We ran PBE+D3(BJ) on molybdenum-site rhenium in WMoS₂Se₂ (space group P-6m2, #187) (1 in every 4 substituted) and found that its computed width of the largest electronic gap close to EF is 0.347 eV and its computed E_gap (HOMO-LUMO) is 0.000 eV. As measured, WMoS2Se2 (alloy, P63/mmc) has an optical gap of 1.74 eV (nanostructure, UV-Vis absorbance).